According to PBE, Ba substituting for Sr in SrCu2O2 [Fddd] (1 in 6) has an a of 7.923 Å, a b-axis lattice constant of 7.913 Å, a lattice constant c of 9.890 Å, a mean dopant–neighbour distance over the 6 closest atoms of 2.813 Å and a relative change in volume per atom of 1.942 %. At the PBEsol level, an I substitutional on Se (ISe) (next to 2 Ta and 1 Zr) in a sheet of HfZrTaSe6 (1 in 18) shows an a of 3.628 Å, a b-axis lattice constant of 18.95 Å, a vertical distance between the top and bottom atoms of 3.497 Å, a mean dopant–neighbour distance over the 3 closest atoms of 2.976 Å and a per-atom area change ΔA/A0 of 1.016 %. At the rev-vdW-DF2 level, Sc4SeTe5 [Cm] shows an a of 14.76 Å, a b-axis lattice constant of 3.858 Å, a lattice constant c of 10.00 Å, a ρ_calc of 5.277 g/cm^3, a mean distance to the closest neighbouring atom of 2.798 Å and a conventional unit-cell parameter β of 97.62 deg. According to PBE, an isolated sheet of niobium(IV) sulfide has an a of 3.343 Å and a vertical distance between the top and bottom atoms of 3.124 Å. At the PBEsol level, hexagonal Ag3Cd [P63/mmc, hexagonal] shows an a of 5.801 Å, a lattice constant c of 4.753 Å, a ρ_calc of 10.45 g/cm^3, a mean distance to the closest neighbouring atom of 2.883 Å and a smallest interatomic separation of 2.876 Å. In experiments on TiSi (orthorhombic, Pnma), the density is 4.24 g/cm³. At the PBEsol level, hexagonal titanium monosilicide [P63/mmc, hexagonal] shows an a of 3.427 Å, a lattice constant c of 6.475 Å, a ρ_calc of 3.829 g/cm^3, a mean distance to the closest neighbouring atom of 2.557 Å and a smallest interatomic separation of 2.557 Å. According to r2SCAN, Ti3Cr2N5 [C2/m] has an a of 9.753 Å, a b-axis lattice constant of 2.984 Å, a lattice constant c of 7.284 Å, a ρ_calc of 5.708 g/cm^3, a mean distance to the closest neighbouring atom of 2.076 Å and a conventional unit-cell parameter β of 119.3 deg. According to PBEsol, an Al substitutional on As (AlAs) in tetragonal Na2MnCoAs2 [P-4m2, tetragonal] (1 in 8) (remark: doubtful) has an a of 3.902 Å, a lattice constant c of 7.012 Å, a mean dopant–neighbour distance over the 4 closest atoms of 2.406 Å and a relative change in volume per atom of 1.357 %. At the r2SCAN level, a Si substitutional on Ge (SiGe) in orthorhombic Bi2GeO5 [Cmc21, orthorhombic] (1 in 4) shows an a of 15.60 Å, a b-axis lattice constant of 5.512 Å, a lattice constant c of 5.397 Å, a mean dopant–neighbour distance over the 4 closest atoms of 1.642 Å and a relative change in volume per atom of -0.988 %. According to PBEsol, monoclinic ordered Ge0.25Si0.75O2 [P2/m, monoclinic] has an a of 4.248 Å, a b-axis lattice constant of 2.734 Å and a lattice constant c of 8.518 Å. At the PBEsol level, a N substitutional on O (NO) (site 5 of 5) in monoclinic In2GeSiO7 [Cm, monoclinic] (1 in 21) shows an a of 6.653 Å, a b-axis lattice constant of 8.809 Å, a lattice constant c of 4.865 Å, a mean distance between the dopant and the closest atom of 1.729 Å and a relative change in volume per atom of 1.426 %. At the PBE level, a Mn substitutional on Mo (MnMo) (site 1 of 3) in trigonal Ti3Mo3Al2C4 [P3m1, trigonal] (11.1% Mn) shows an a of 3.049 Å, a lattice constant c of 18.59 Å, a mean dopant–neighbour distance over the 3 closest atoms of 2.043 Å and a relative change in volume per atom of -0.502 %. At the r2SCAN level, Si substituting for N in AlN [F-43m] (1 in 16) shows an a of 4.448 Å, a mean dopant–neighbour distance over the 4 closest atoms of 2.253 Å and a relative change in volume per atom of 5.626 %. Experimentally, LiBiF6 (R-3) has a = 5.181, c = 13.99 Å (powder XRD). At the PBE level, rhombohedral lithium hexafluorobismuthate [R-3, rhombohedral] shows an a of 5.380 Å and a lattice constant c of 14.20 Å. According to r2SCAN, O substituting for N (4-fold site) in LiGe2N3 [Cmc21] (1 in 18) has an a of 9.577 Å, a b-axis lattice constant of 5.530 Å, a lattice constant c of 5.076 Å, a mean dopant–neighbour distance over the 2 closest atoms of 1.869 Å and a relative change in volume per atom of 1.266 %. According to PBEsol, monoclinic Ru2CSi [P21, monoclinic] has an a of 4.444 Å, a b-axis lattice constant of 4.598 Å, a lattice constant c of 4.699 Å, a ρ_calc of 8.475 g/cm^3, a mean distance to the closest neighbouring atom of 2.091 Å and a conventional unit-cell parameter β of 98.64 deg. According to PBEsol, orthorhombic PdSeS [Pca21, orthorhombic] has an a of 5.753 Å, a b-axis lattice constant of 5.684 Å, a lattice constant c of 7.072 Å, a ρ_calc of 6.245 g/cm^3, a mean distance to the closest neighbouring atom of 2.278 Å and a smallest interatomic separation of 2.246 Å. At the PBE level, a (001) slab of molybdenum digermanide (about 12 Å thick) shows an a of 3.336 Å, a mean distance to the closest neighbouring atom of 2.682 Å and a vertical distance between the top and bottom atoms of 10.97 Å. At the PBEsol level, a C substitutional on N (CN) (next to 3 Ge) in hexagonal ordered Ge1.5Si1.5N4 [P-6, hexagonal] (1 in 16) shows an a of 7.888 Å, a lattice constant c of 2.986 Å, a mean dopant–neighbour distance over the 3 closest atoms of 1.889 Å and a relative change in volume per atom of 1.142 %. According to PBE+D3(BJ), MgSn3O4 [P21/m] has an a of 4.388 Å, a b-axis lattice constant of 3.970 Å and a lattice constant c of 14.35 Å. At the PBEsol level, a Bi substitutional on Si (BiSi) in orthorhombic ordered Sn0.5Si0.5O2 [Cmmm, orthorhombic] (under +1.5% of biaxial strain in the (001) plane ({001} on the underlying tetragonal axes), 1 in 4) shows an a of 6.370 Å, a b-axis lattice constant of 6.533 Å, a lattice constant c of 3.073 Å, a mean dopant–neighbour distance over the 6 closest atoms of 2.186 Å and a relative change in volume per atom of 4.944 %. At the LDA level, a Ga substitutional on Pt (GaPt) (site 5 of 5) in orthorhombic Pt10In2AsP [Pmmm, orthorhombic] (10% Ga) shows an a of 3.874 Å, a b-axis lattice constant of 7.089 Å, a lattice constant c of 8.068 Å, a mean dopant–neighbour distance over the 12 closest atoms of 2.797 Å and a relative change in volume per atom of 1.130 %. According to r2SCAN, monoclinic B4N3P [Cm, monoclinic] has an a of 9.090 Å, a b-axis lattice constant of 2.727 Å and a lattice constant c of 4.780 Å. According to PBE, InHF2 [P4/mmm] has an a of 4.254 Å and a lattice constant c of 3.709 Å.